Simulation summary

Rb4Ag3O2 (P321); r²SCAN+rVV10 (remark: the magnetic order is undecided); maximum local moment m_max: 0.20 Bohr magnetons; spontaneous magnetization: 0.00 T; magnitude of the spin polarisation of the Fermi-level density of states: 0.00 %; min(E_non-FM) − E_FM: -3 meV per magnetic atom
VRuIr6 (P4332); r2SCAN; shear modulus of elasticity: 209 GPa; E: 524 GPa
mercury(II) telluride (P42/mnm); r²SCAN+rVV10; formation energy per atom: -0.10 eV atom⁻¹; vs measured: HgTe (cubic, F-43m): formation enthalpy = -32.2 kJ/mol, or -0.167 eV/atom (298 K)
KHg2F5(110) surface (P21/c); r2SCAN; surface energy γ: 0.37 J/m²
divanadium pentoxide (P21/m), treated as non-magnetic; r²SCAN+U+rVV10; theoretical minimum direct band gap: 2.19 eV; vs measured: V2O5 (Pmmn): smallest direct gap = 2.3 eV (powder, diffuse reflectance)
Cu3Au3Ta2Te8 (R3m); HSE06; theoretical E_g: 1.72 eV
ZnAl2SiN4 (Pmn21), gap: G0W0; r²SCAN with the gap of G₀W₀@r²SCAN, with independent particles; largest principal static electronic refractive index n(0): 2.03; Wemple–DiDomenico oscillator energy: 10.6 eV
Li3O (R-3c); r2SCAN; shear modulus of elasticity: 7 GPa; E: 18 GPa
BaNiO3 (P63cm), temperature: 300; Boltzmann equation in r²SCAN; BTE-calculated mean phonon thermal conductivity κ_ph at 300 K using the r²SCAN functional: 14.67 W/m-K; r2SCAN phonon thermal conductivity κ_ph in the direction of poorest heat conduction at 300 K: 2.64 W/m-K; ratio of the largest to the smallest principal lattice thermal conductivity at 300 K calculated with r2SCAN: 14.7; average frequency-normalised phonon broadening at 300 K at the r2SCAN level: 1.5 %; relative coherence contribution to the lattice thermal conductivity at 300 K (BTE, r2SCAN): 5.89 %
Ga2SiO5 (P-1), temperature: 300; Boltzmann equation in r²SCAN; BTE-calculated mean phonon thermal conductivity κ_ph at 300 K using the r²SCAN functional: 8.02 W/m-K; r2SCAN phonon thermal conductivity κ_ph in the direction of poorest heat conduction at 300 K: 6.90 W/m-K; ratio of κ_L in the most conductive direction to that in the least conductive at 300 K (Boltzmann transport, r²SCAN): 1.36; average relative linewidth ⟨Γ/ω⟩ at 300 K from the r2SCAN phonon Boltzmann equation: 1.70 %; relative coherence contribution to the lattice thermal conductivity at 300 K (BTE, r2SCAN): 7.73 %
RbTlNb2Mo2O12(11-20) surface (R3m); r2SCAN; surface energy γ: 0.17 J/m²
NiBeP (Pnma); r2SCAN; ρ_calc: 4.92 g/cm3; cohesive energy (E_coh): 4.24 eV atom⁻¹; total DOS at the Fermi energy: 0.406 per eV per atom